{"formula": "Sc4RuZnGa2", "sg": "R-3m", "case": "(10-10) surface, 5.3 Å film", "xc": "PBEsol", "work function [eV]": 3.50}
{"formula": "chalcopyrite CuBS2", "case": "arsenic replacing copper (As_Cu), dopant: As, 25%", "xc": "HSE06", "theoretical widest gap near the Fermi level [eV]": 1.676, "theoretical gap between filled and empty levels [eV]": 1.676, "lab value": "undoped CuBS2 (I-42d): band gap = 3.61 eV (powder, UV-Vis diffuse reflectance)"}
{"formula": "CuPS", "sg": "Pnma, No. 62", "case": "tellurium replacing phosphorus (Te_P), 1 in every 8 substituted", "xc": "PBEsol", "substitution energy [eV]": 1.35}
{"formula": "ZnSbI", "sg": "Cmcm, No. 63", "case": "free-standing 2D crystal, 2-layer-thick film", "xc": "r2SCAN+rVV10", "electron affinity [eV]": 4.09}
{"formula": "InGa3Te2Se2", "sg": "P3m1, No. 156", "xc": "HSE06+D3(BJ)", "theoretical widest gap near the Fermi level [eV]": 0.914, "theoretical gap between filled and empty levels [eV]": 0.914}
{"formula": "MgZn2Se3", "sg": "P3m1, No. 156", "xc": "r2SCAN", "volume [Å³/atom]": 23.8}
{"formula": "MoCoNi2Si5 (010) surface", "sg": "Imm2, No. 44", "case": "5.7 Å thin film", "xc": "r2SCAN", "surface energy [J/m2]": 1.77}
{"formula": "MgScIrNi", "sg": "F-43m, No. 216", "xc": "PBEsol", "remark": "without LO-TO splitting", "highest zone-center phonon frequency [cm-1]": 316}
{"formula": "AuSn4Sb (001) surface", "sg": "C2/c, No. 15", "case": "11.8 Å thin film", "xc": "PBEsol", "mean distance to the nearest neighbour [Å]": 2.826, "distance between the film's outermost nuclei [Å]": 10.40, "shortest distance between two atoms [Å]": 2.759}
{"formula": "Nb4Co3Ni3Al2", "sg": "Pm, No. 6", "xc": "optB88-vdW", "theoretical band gap [eV]": 0.00}
{"formula": "Ca4Cd3CuO8", "sg": "I4/mmm, No. 139", "xc": "AM05", "theoretical band gap [eV]": 0.00}
{"formula": "Sc4ZrRu5 (110) surface", "sg": "P4/mmm, No. 123", "case": "6.8 Å thin film", "xc": "r2SCAN", "work function [eV]": 4.30}
{"formula": "beta-PbO", "sg": "Pbcm", "xc": "BEEF-vdW", "theoretical widest gap near the Fermi level [eV]": 2.168, "theoretical gap between filled and empty levels [eV]": 2.168, "lab value": "band gap = 2.8 eV (massicot (β), approximate value)"}
{"formula": "RhPd4Zn5", "sg": "P4/mmm, No. 123", "case": "aluminum replacing zinc (Al_Zn) (site 1 of 3), 1 in every 20 substituted", "xc": "PBEsol", "density of states within about 0.4 eV of the Fermi level [states/eV per atom]": 0.290}
{"formula": "Co3PtNi3 (0001) surface", "sg": "P63/m, No. 176", "case": "8.2 Å thin film", "xc": "r2SCAN+rVV10", "remark": "doubtful: it includes the strain energy of another functional's geometry", "surface energy [J/m2]": 2.38}
{"formula": "Cd3Hg2SeTe4 (11-20) surface", "sg": "R3m, No. 160", "case": "4.5 Å thin film", "xc": "PBEsol", "electron affinity [eV]": 3.61}
{"formula": "Y2CdGe2", "sg": "P4/mbm, No. 127", "case": "gallium replacing germanium (Ga_Ge), 1 in every 12 substituted", "xc": "optPBE-vdW", "remark": "doubtful: it includes the strain energy of another functional's geometry", "substitution energy [eV]": 0.29}
{"formula": "Ta2Nb2MoP5", "sg": "P-6m2, No. 187", "case": "bismuth replacing tantalum (Bi_Ta), 1 in every 6 substituted", "xc": "r2SCAN", "lattice constant a [Å]": 3.339, "lattice constant c [Å]": 16.65, "mean distance from the doped site to its 6 nearest neighbours [Å]": 2.741, "change in volume per atom [%]": 3.175}
{"formula": "ordered SnS0.2Te0.8", "sg": "C2/m, No. 12", "case": "neutral oxygen interstitial defect (O_i), 30-atom supercell, elemental reference states", "xc": "PBEsol", "formation energy [eV]": -0.89}
{"formula": "Ti2ZnSn (100) surface", "sg": "I4/mmm, No. 139", "case": "6.0 Å thin film", "xc": "r2SCAN+D3(BJ)", "density of states within about 0.2 eV of the Fermi level [states/eV per atom]": 0.877}
{"formula": "BaAg2HfSe4 (001) surface", "sg": "I222, No. 23", "case": "8.5 Å thin film", "xc": "optB88-vdW", "theoretical band gap [eV]": 1.71}
{"formula": "KLi2LuSb2", "sg": "P-3m1", "xc": "r2SCAN+rVV10+SOC", "mean electron effective mass [m_e]": 0.57}
{"formula": "TaFe2Pt (100) surface", "sg": "I-4m2, No. 119", "case": "3.7 Å thin film", "xc": "HSEsol", "net magnetic moment [μB/atom]": 1.17}
{"formula": "molybdenum diphosphide", "sg": "Cmc21, No. 36", "case": "vanadium replacing molybdenum, 1 in every 12 substituted", "xc": "HSE06", "density of states within about 0.4 eV of the Fermi level [states/eV per atom]": 0.155}
{"formula": "BaSrMnO4", "sg": "I4mm, No. 107", "case": "aluminum replacing manganese (Al_Mn), 1 in every 4 substituted", "xc": "PBEsol", "remark": "doubtful: the moment doesn't fit the electron count, so bands are partly filled on this k-mesh", "net spin moment of the cell [μB]": 2.166, "largest spin moment on one atom [μB]": 2.339}
{"formula": "Li2PbGeSe4", "sg": "I-42m, No. 121", "case": "neutral lead on the selenium site (Pb_Se), 32-atom supercell", "xc": "PBEsol", "mean outward shift of the defect site's first shell of neighbours [Å]": 0.603, "largest shift of a host atom [Å]": 1.175}
{"formula": "Cs2GeCl5Br (100) surface", "sg": "I4mm, No. 107", "case": "14.7 Å thin film", "xc": "r2SCAN", "electron affinity [eV]": 4.74}
{"formula": "antiperovskite Ce3AlC", "case": "zinc replacing aluminum (Zn_Al), 1 in every 8 substituted", "xc": "HSE06", "remark": "doubtful", "net spin moment of the cell [μB]": 23.85}
{"formula": "ordered Cd0.125Zn0.875Te", "sg": "Cm, No. 8", "case": "aluminum replacing zinc (Al_Zn) (site 6 of 7), 1 in every 21 substituted", "xc": "HSE06", "remark": "doubtful: it includes the strain energy of another functional's geometry", "substitution energy [eV]": 1.59}
{"formula": "Tl2CO3", "sg": "C2/m", "case": "(001) surface, 12.8 Å film", "xc": "LDA", "theoretical band gap [eV]": 2.67}
{"formula": "Au3Cu2In (010) surface", "sg": "Cmmm, No. 65", "case": "12.9 Å thin film", "xc": "r2SCAN", "mean distance to the nearest neighbour [Å]": 2.658, "distance between the film's outermost nuclei [Å]": 11.57, "shortest distance between two atoms [Å]": 2.596}
{"formula": "B4CO4 (110) surface", "sg": "I-4, No. 82", "case": "4.0 Å thin film", "xc": "r2SCAN+D4", "surface energy [J/m2]": 0.65}